Compound & Space group & Case & expt. & Method & Remark & Calculated band gap E$_g$ [eV] \\
\hline
HgO$_4$Pb$_3$ & P4/mmm, No. 123 & - & - & DFT (LDA) & - & 0.0 \\
YPtSb & F-43m & - & band gap = 0.16 eV (high-temperature resistivity) & PW91 & doubtful: the gap is so narrow that the bands may be crossed or inverted & 0.1 \\
PbSeSn$_2$Te$_2$ & P3m1, No. 156 & - & - & PBE0@PBE & - & 0.9 \\
Si-III & - & +1% biaxial strain in the (001) plane & unstrained Si (BC8, Ia-3): band gap = 0.03 eV (direct) & DFT (LDA) & - & 0.0 \\
IrPdGeSi & Pmn21 & - & - & DFT (PBEsol) & - & 0.0 \\
V2Se8I & I422 & +1.5% uniaxial strain along [110] & - & RPBE & doubtful: the gap is so narrow that the bands may be crossed or inverted & 0.1 \\
CaHgSn$_2$ & P4/mmm, No. 123 & - & - & DFT (PBEsol) & - & 0.0 \\
Bi$_2$Se$_2$Te & - & 2D sheet & - & DFT (PBEsol) & - & 0.9 \\
CrNbS$_4$ & Cmmm, No. 65 & -2.25% biaxial strain in the (001) plane, other dimensions held & - & DFT (PBEsol) & - & 0.0 \\
MoO$_5$W & Amm2, No. 38 & +3.6% biaxial strain in the (001) plane & - & DFT (PBE) & - & 0.0 \\
Se$_5$Te$_4$ & P1, No. 1 & - & - & PBE+D3(BJ) & doubtful: so small a gap may close between the k-points & 0.0 \\
AlAs & - & +1.5% biaxial strain in the (001) plane & unstrained AlAs (cubic, F-43m): band gap = 2.16 eV (indirect) & PBEsol0 & - & 2.5 \\
CuPt-ordered CuGaS$_2$ & - & - & CuGaS2 (chalcopyrite, I-42d): band gap = 2.5 eV (298 K, direct) & RPBE & - & 0.0 \\
antifluorite Li$_2$O & - & +1.6% biaxial strain in the (111) plane & unstrained Li2O (Fm-3m): band gap = 8.0 eV (single crystal) & DFT (r2SCAN) & - & 5.6 \\
O$_5$Ta$_2$ & I4/mmm, No. 139 & - & O5Ta2 (phase not stated): band gap = 4.0 eV & PBEsol0 & - & 3.8 \\
Li2TaNbO6 & R-3 & - & - & DFT (PBE) & - & 2.8 \\
Cl$_{12}$Cs$_4$LiNaSb$_2$ & I4/mmm, No. 139 & - & - & HSE06@PBE & - & 1.7 \\
MgO$_3$Zn$_2$ & P3m1, No. 156 & - & MgO3Zn2 (alloy, P63mc): band gap = 3.99 eV (film, optical transmission) & HSE06@PBE & - & 2.9 \\
ClNa & - & - & band gap = 8.97 eV & GW (G0W0@PBE) & - & 7.9 \\
trigonal Se & - & -2.4% biaxial strain in the (0001) plane & unstrained Se (P3121): band gap = 1.8 eV (0 K) & r2SCAN+rVV10 & - & 0.9 \\
Cd2ZnTe3 & I-4m2 & -3% biaxial strain in the (001) plane, other dimensions held & - & PW91 & - & 0.8 \\
AsIn$_2$P & P-4m2, No. 115 & - & - & hybrid DFT (HSE06) & - & 0.7 \\
HfO$_4$V & P-4m2, No. 115 & on the lattice of HfSnO4 & - & DFT (PBE) & - & 0.0 \\
NiAs-type MoN & P6$_3$/mmc, No. 194 & +2.25% biaxial strain in the (0001) plane & unstrained MoN (P63mc): band gap = 0 eV (a metal, no gap) & DFT (LDA) & - & 0.0 \\